DFT results

1. Zr4CrZn3 [P4/mmm], (110) slab, 9.3 Å thick layer: HSE06 net moment 0.09 μB per atom
2. SrAgCrTe3 [P21/m]: HSE06 net moment 0.50 μB per atom
3. Fe3NiGa12 [Amm2]: r2SCAN net moment 0.12 μB per atom
4. La2CoCuO6 [R-3], (11-20) slab, 5.5 Å thick layer: r2SCAN+rVV10 net moment 0.22 μB per atom
5. HoAu2 [I4/mmm], (001) surface, 4.5 Å film: WC net moment 1.17 μB per atom
6. Co2Pd2Ni5 [C2/m]: PBEsol net moment 0.84 μB per atom
7. ErZn, (110)-cut slab, roughly 7 Å in thickness, outermost Er sites occupied by La: PBEsol net moment 0.45 μB per atom
8. Fe7Ga3 [C2/m], (100) slab, 12.7 Å thick layer: r2SCAN net moment 1.75 μB per atom
9. Ru2IrCo4 [R3m], (11-20) slab, 3.9 Å thick layer: vdW-DF-C09 net moment 0.90 μB per atom
10. MnRuRhGe [F-43m]: PBEsol net moment 1.01 μB per atom
11. NiSbO2 [C2221]: r2SCAN net moment 0.26 μB per atom
12. Rh7Co2 [P-31m], (0001) slab, 12.8 Å thick layer: r2SCAN (remark: not the ground state) net moment 0.92 μB per atom
13. Fe2Co5Pd5 [C2/m]: r2SCAN net moment 1.45 μB per atom
14. CoPdNi2 [I-4m2]: HSE06 (remark: doubtful: the cells may be in different spin or electronic states, so their differences needn't come from the stated change) net moment 1.04 μB per atom
15. Rh3Ni7 [C2/m], (110) slab, 13.8 Å thick layer: PBEsol net moment 0.68 μB per atom
16. CaVAs2O8 [C2/m]: HSEsol net moment 0.08 μB per atom
17. wurtzite MnTe: r2SCAN (remark: not the ground state) net moment 2.50 μB per atom
18. Ir4Co5, (110)-cut slab, ≈11-Å-thick layer, film plane {100} in the underlying cubic frame, outermost Co exchanged for Ni: PBEsol net moment 0.49 μB per atom
19. EuSe2 [Immm]: PBEsol net moment 2.00 μB per atom [expt.: EuSe2 (tetragonal, I4/mcm): saturation moment per atom = 2.333 μB (single crystal, in a saturating field, 2 K, isothermal magnetisation)]
20. Nb2Mo3WCr2N4 [I4mm]: SCAN+rVV10 (remark: doubtful) net moment 0.27 μB per atom
21. weberite Na2NiCrF7: LDA+U net moment 0.45 μB per atom
22. VH4O2Cl2 [C2/m]: AM05 (remark: not the ground state) net moment 0.33 μB per atom
23. Ti2PdCu2Zn2 [R-3m], (10-11) slab, 10.8 Å thick layer: HISS net moment 0.39 μB per atom
24. Pt5Ni7 [C2/m], (001) slab, 16.4 Å thick layer: PBEsol net moment 0.54 μB per atom
25. VTe2 [R3m]: r2SCAN+rVV10 net moment 0.34 μB per atom
26. CuZn2P2O8 [P-1], (001) slab, 18.4 Å thick layer: HSE06 net moment 0.08 μB per atom
27. NiWO4 [P2/c], (010) surface, 16.9 Å film: PBEsol (remark: not the ground state) net moment 0.33 μB per atom
28. Sr2FeTaO6, (010)-cut slab, roughly 11 Å in thickness, outermost O sites occupied by S: r2SCAN net moment 0.50 μB per atom
29. Fe2Te [P-3m1]: OFR2 net moment 1.53 μB per atom
30. ScHfRuCo [P4mm]: r2SCAN (remark: doubtful) net moment 0.10 μB per atom
31. MoSn2O6 [P42/mnm], (001) slab, 14.6 Å thick layer: r2SCAN net moment 0.07 μB per atom
32. Li3SmBi2 [P-3m1], (11-20) surface, 4.7 Å film: PBEsol net moment 0.91 μB per atom